Simulation summary

Crystal, Symmetry, System, Functional, Remark, Result, measured
VTi2S3Se3, P3m1, -, rVV10+SOC, -, "density of states within about 0.2 eV of the Fermi level 0.382 states/eV per atom; largest spin moment on one atom 0.867 μB; largest orbital moment on one atom, in size 0.010 μB", -
CdSn2Se2Te, P3m1, +1.5% equibiaxial strain in (0001), DFT-PBEsol, -, "density of states within about 0.2 eV of the Fermi level 0.051 states/eV per atom; energy relative to the unstrained cell 2.429 meV/atom; mean in-plane stress, positive in tension 1.038 GPa", -
Bi2O2Se, I4/mmm, 2.5 GPa, mBEEF, -, volume 18 Å³ per atom, Bi2O2Se (I4/mmm) at ambient pressure: volume 18.49 Å³/atom (diffraction)
Zr4B2TeSe, P-6m2, lattice fixed to that of Zr4C2TeSe, TPSS, -, calculated band gap 0.0 eV, -
Al2Ir, Pmmm, lattice fixed to that of Al2Cu, DFT-HSE06, -, calculated band gap 0.0 eV, -
AgGaSTe, I212121, -, GW (G₀W₀@PBEsol), -, calculated smallest direct gap 1.329 eV, -
HfNi5, Cmmm, -1.5% biaxial strain in the (100) plane, HISS, -, volume 12 Å³ per atom, -
ε-InSe, P-6m2, +0.5% uniaxial strain along [11-20], r2SCAN+rVV10, -, "energy relative to the unstrained cell 0.137 meV/atom; uniaxial stress, positive in tension 0.299 GPa", -
KBeSb, P-6m2, -, DFT (LDA), -, calculated smallest direct gap 1.199 eV, -
InAl3N4, Amm2, +1.5% biaxial strain in the (001) plane, DFT-r2SCAN, -, longest distance from N to its first shell of neighbours 2.119 Å; strain normal to the (001) plane -1.742 %, -
Ge5SSe4, I4/mmm, -, MACE-MPA-0 (machine-learned potential), without LO-TO splitting, top optical phonon 201 cm⁻¹, -
HfLi2, P6/mmm, -, DFT (LDA), -, density of states within about 0.2 eV of the Fermi level 0.647 states/eV per atom; mean Fermi velocity 3.904 10⁵ m/s, -
MgAgCl3, R-3, -, DFT-r2SCAN, -, energy of formation -1.5 eV per atom, -
CdHgZn2S4, R3m, -3% uniaxial strain parallel to [11-20], Stillinger-Weber (force field), -, volume 22 Å³ per atom, -
Mn2CSb, P63/mmc, lattice fixed to that of Nb2CSb, DFT-HSE06, -, calculated band gap 0.0 eV, -
B2PAs, Pmc21, +2.4% biaxial strain in the (001) plane, GFN1-xTB (tight binding), -, lowest optical phonon at the zone centre (negative if imaginary) 129.3 cm⁻¹, -
CrIn2SbO8, Cmmm, lattice fixed to that of MoIn2SbO8, DFT-r2SCAN, without LO-TO splitting, top optical phonon 728 cm⁻¹, -
Ta2W2Nb, C2/m, -, DFT-PBEsol, -, lowest optical phonon at the zone centre (negative if imaginary) 107.9 cm⁻¹, -
Cd3Hg2STe4, Imm2, -, rMS-RPBEl, doubtful: it includes the strain energy of another functional's geometry, energy of formation -0.4 eV per atom, -
Li2Ga2Se3Te, C2, +2% equibiaxial strain in (010), DD-r2SCANH+SOC, -, calculated band gap 3.2 eV, -
SbInS3, P21/m, -, DFT (LDA), -, volume 23 Å³ per atom, -
Rb4SiCN4, C2/m, -, DFT-r2SCAN, -, static permittivity 8, -
MgHgTe2, I-42d, -, DFT-HSE06, -, energy of formation -0.7 eV per atom, -
Ir6Zn3Al2Ga, Immm, +3.6% shear strain between [001] and [010], DFT-PBEsol, -, density of states within about 0.4 eV of the Fermi level 0.313 states/eV per atom; energy relative to the unstrained cell 7.295 meV/atom; shear stress 4.833 GPa, -
Ba3CdO4, Cmmm, -, SOGGA, -, energy of formation -2.1 eV per atom, -
CaReF6, R-3, -1% equibiaxial strain in (11-20), HSEsol, -, calculated band gap 3.9 eV, -
CsSrInCl6, P312, -, optB88-vdW, -, mean electron mass 0.79 electron masses, -
CaRuCoAs2, I-4m2, -, DFT-PBEsol, without LO-TO splitting, top optical phonon 302 cm⁻¹, -
TaW2MoP4, P3m1, -, PET-OMAD-S (machine-learned potential), -, energy of formation -0.7 eV per atom, -
Lu2Si2O7, Fd-3m, -, r2SCAN0+SOC, -, volume 10 Å³ per atom, "Lu2Si2O7 (C2/m): volume 12.51 Å³/atom (293 K, diffraction)"
SrBe2PAs, I4mm, -, DFT-HSE06, -, volume 18 Å³ per atom, -
Ag2ZnSiSTe3, Cm, -, PET-MAD-S 1.6 (machine-learned potential), -, shear modulus (Hill average) 17.30 GPa; Young's modulus (Hill average) 46.36 GPa; highest zone-centre vibration of the computed cell 430.4 cm⁻¹; Poisson's ratio (Hill average) 0.340; longitudinal speed of sound in a polycrystal 3.602 km/s; transverse speed of sound in a polycrystal 1.775 km/s, -